Simulation summary

With r2SCAN+rVV10, we obtain for As2O3 in C2 an average volume per atom of 16.5 Å³ per atom. When As2O3 (P21/c) is measured, the volume is 16.25 Å³/atom (100 K, diffraction).

With r²SCAN, we obtain for Li3AuSe2 in Ibam an average volume per atom of 19.5 Å³ per atom.